Calculated properties

B8 MgTe; HSE06 hybrid DFT; computed minimum vertical gap between the valence and conduction bands: 2.82 eV; computed E_g^SOC: 1.25 eV [measured: MgTe (F-43m): band gap = 3.67 eV (2 K); MgTe (zincblende, F-43m): band gap = 3.4 eV (direct, low temperature)]
CrRe2N2 (chromium rhenium nitride) (space group Pbcm, #57); r2SCAN meta-GGA; total magnetic moment per atom: 0.0 Bohr magnetons per atom